Calculated properties

Compound; Space group; System; lab value; Method; Remark; Calculated band gap [eV]
tetragonal ordered Ga0.5Al0.5N; P4/mmm; (001) biaxial strain, ε = -0.8%; -; PBE0@PBE; -; 3.15
orthorhombic KBiHf2O6; Amm2; initial space group Amm2; -; HSE06@PBE; -; 5.10
orthorhombic NbSe2F; Amm2; -; -; LAK; doubtful: so small a gap may close between the k-points; 0.03
PbNdZnTaO6; F-43m; -; -; B3LYP; -; 0.56
rhombohedral CoNi4Si10; R-3m; -1.5% axial strain in the [0001] direction; -; LDA; -; 0.00
rhombohedral Hf2Nb2CrN5; R3m; (0001) biaxial strain, ε = -3%; -; PBEsol; -; 0.00
Pb2SSe; R-3m; -1.5% biaxial strain in the (0001) plane; unstrained PbS0.5Se0.5 (alloy, Fm-3m): band gap 0.33 eV (300 K); PBE; -; 0.24
cubic rubidium triiodoplumbate; Pm-3m; -; -; LDA; -; 0.92
hexagonal GaHfN2F; P-6m2; -; -; PBEsol; -; 1.56
hexagonal BaAgAs; P63/mmc; -; -; mBJ; -; 0.60
monoclinic manganese thiophosphate; C2/m; -; optical gap 2.94 eV (with localised transitions between d levels at lower energies, at 5 K); r2SCAN0; -; 3.76
hcp Pd; P63/mmc; at 4.5 GPa; Pd (phase not stated) at ambient pressure: band gap 0 eV (a metal, no gap); AM05; -; 0.00
monoclinic Ge7S2Se5; C2/m; -; -; PBE0@PBE; doubtful: the step to a band edge, which was taken from another method's bands, may not hold here; 0.00
HgAs2O6; P-31m; +2.25% biaxial strain in the (0001) plane, other dimensions held; -; HSE06@PBE; -; 1.99
alpha-cadmium(II) sulfate; -; -4.5% axial strain in the [001] direction; -; GLLB-SC; -; 5.65
rhombohedral lutetium orthoaluminate; R3c; -; -; HSE06@PBE; -; 6.98
cubic CoTi; Pm-3m; cell parameters taken from CoAl; -; WC; -; 0.00
trigonal ordered Ge0.5Si0.5P; P3m1; -; -; HSE06; -; 1.53
tetragonal Pb2HfSnO6; P4/mmm; -; -; HSE06; -; 3.63
Sn3Ge5S3Se5; -; sheet; -; HSEsol; -; 1.20
trigonal LuGaO3; P3m1; (0001) biaxial strain, ε = -1.2%; -; TASK; -; 2.25
cubic Ba2YTaS6; Fm-3m; external pressure of 4 GPa; -; PBE0@PBE; -; 1.96
4H-zinc(II) sulfide; -; -; band gap 3.85 eV (4H); HSE06@PBE; -; 3.20
trigonal ordered Hg0.25Zn0.75S; P3m1; -; -; LDA; -; 0.71
monoclinic Cd2SbPTe6; Cm; -; -; HSE06; -; 0.00
W2Cu; Fm-3m; on the lattice of W2Ni; -; PBEsol; -; 0.00
orthorhombic HfVB2; Pmn21; shear strain of +1.5% between the [001] and [010] directions; -; PBEsol; -; 0.00
Sn2SSe3; P-3m1; -1% biaxial strain in the (0001) plane; -; HSE06@PBE; doubtful: the k-points may have missed a band edge, or a crossing of bands; 1.24
hexagonal silicon(IV) oxide; P6322; (11-20) biaxial strain, ε = -0.75%; unstrained SiO2 (hexagonal, P3121): band gap 8.9 eV (direct); HSE06@PBE; -; 7.26
cubic Sc2NiSe4; Fd-3m; -; -; PBEsol; not the ground state; 0.00
YInGa2O6; Cm; -; -; GLLB-SC; -; 4.19
hexagonal mercury(II) sulfide; P63mc; (0001) biaxial strain, ε = +0.75%; unstrained HgS (hexagonal, P3121): band gap 2.0 eV (300 K); B3PW91; -; 0.00